V3FeSi4 (space group #146) by GGA-PBEsol → near-Fermi-level density of states (DOS, window half-width ≈ 0.2 eV) 0.673 states/eV per atom
Li2MgPb (space group #194), +2.4% biaxial strain in the (10-10) plane by GGA-PBEsol → atomic volume 23 Å³/atom [lab value: unstrained Li2MgPb (Fm-3m): volume 19.49 Å³/atom (diffraction)]
Al2O3 (space group #160) by HSE06@PBE → calculated minimum direct band gap 5.758 eV [lab value: Al2O3 (α, R-3c): band gap 8.8 eV (300 K)]
RuCuAl (space group #216) by LDA → formation energy 0.3 eV atom⁻¹
Sr2IrNiO6 (space group #87) by LDA → net magnetic moment μ 0.0 μ_B/atom
anatase TiO2, at 9 GPa by HSE03 → calculated band-gap energy 3.3 eV [lab value: TiO2 (anatase, I41/amd) at ambient pressure: band gap 3.2 eV]
Na3LiCl4 (space group P-43m) by r²SCAN → calculated minimum direct band gap 5.718 eV
La2ScAlO6 (space group #87), +1.6% biaxial strain in the (001) plane by GGA-PBEsol → conduction-band effective mass 0.71 m_0
Pb2TiSnO6 (space group #123) by SCAN → conduction-band effective mass 0.30 m_0
tetragonal BaTiO3, -0.75% biaxial strain in the (001) plane by GGA-PBEsol → a-axis length 3.930 Å, ρ 6.152 g/cm^3, nearest-neighbor distance averaged over all atoms 2.079 Å, min. O–1NN distance 1.842 Å, longest O–neighbour distance in the first coordination sphere 1.971 Å [lab value: unstrained BaTiO3 (P4mm): density 5.9 g/cm³ (single crystal, given as specific gravity); unstrained BaTiO3 (tetragonal perovskite, P4mm): a = 3.992, c = 4.036 Å (298 K)]
ScNbO4 (space group #115) by LDA (remark: without LO-TO splitting) → highest Γ-point phonon frequency 676 cm⁻¹
InGa5P6 (space group #8) by GGA-PBE → formation energy -0.4 eV atom⁻¹